[PET-OMAD-S (machine-learned potential)] O3-sodium cobalt oxide (space group R-3m), at p = 2.5 GPa: volume = 9.1 Å³ per atom
[PBEsol] BiLi6Sb (space group P4/mmm), superlattice, 1/1 stacking: volume = 17.9 Å³ per atom
[LDA] defect chalcopyrite cadmium indium selenide (space group I-4): volume = 26.9 Å³ per atom
[r2SCAN] β-tin (space group I41/amd), biaxial ε∥ = +1.6%, (001) plane: volume = 28.0 Å³ per atom [expt.: unstrained Sn (I41/amd): volume 27.05 Å³/atom (diffraction)]
[PET-MAD-S 1.6 (machine-learned potential)] VNbCN (space group P3m1): volume = 9.9 Å³ per atom
[RPBE] WMoSi (space group F-43m): volume = 18.1 Å³ per atom
[r2SCAN+rVV10] B1 indium antimonide: volume = 27.8 Å³ per atom [expt.: InSb (F-43m): volume 33.85 Å³/atom (diffraction)]
[PBE] InI (space group Cmcm): volume = 39.0 Å³ per atom [expt.: volume 37.20 Å³/atom (diffraction)]